Simulation summary

Compound	Space group	System	lab value	Method	Remark	Highest zone-center phonon frequency [cm-1]
L12 MnZn3	Pm-3m	-	-	DFT (LDA)	not the ground state; doubtful; without LO-TO splitting	265
Cs2KZrOH5	I4mm	-	-	hybrid DFT (HSE06)	without LO-TO splitting	1453
B2 CoFe	Pm-3m	-	-	EAM (force field)	without LO-TO splitting	289
Cu2Ge	Fm-3m	-	-	DFT (LDA)	without LO-TO splitting	238
Sr2PbSnO6	P21/c	8 GPa	-	DFT-PBEsol	without LO-TO splitting	699
Li4RaSb2	R-3m	+1% biaxial (0001) strain at constant perpendicular cell length	-	PET-MAD-S 1.6 (machine-learned potential)	without LO-TO splitting	345
W3SSe5	P3m1	-	-	rVV10	without LO-TO splitting	342
LuBS3	C2/m	-	-	PET-OMAD-S (machine-learned potential)	without LO-TO splitting	684
RbCl2F	P4/mmm	[100] axis strained by +1%, remaining dimensions unchanged	-	vdW-DF-C09	without LO-TO splitting	432
gallium niobate (GaNbO4)	C2/m	-	-	PET-MAD-S 1.6 (machine-learned potential)	without LO-TO splitting	894
Hf2SnPtSe8	P2/m	[100] axis strained uniaxially by +2.4%	-	r²SCAN+D3(BJ)	without LO-TO splitting	241
tetragonal scheelite bismuth vanadate	I41/a	biaxially strained by -1% in the (001) plane	unstrained BiVO4 (monoclinic scheelite (clinobisvanite), C2/c): highest zone-centre phonon = 826 cm⁻¹ (powder, Raman spectroscopy)	DFT (r2SCAN)	without LO-TO splitting	832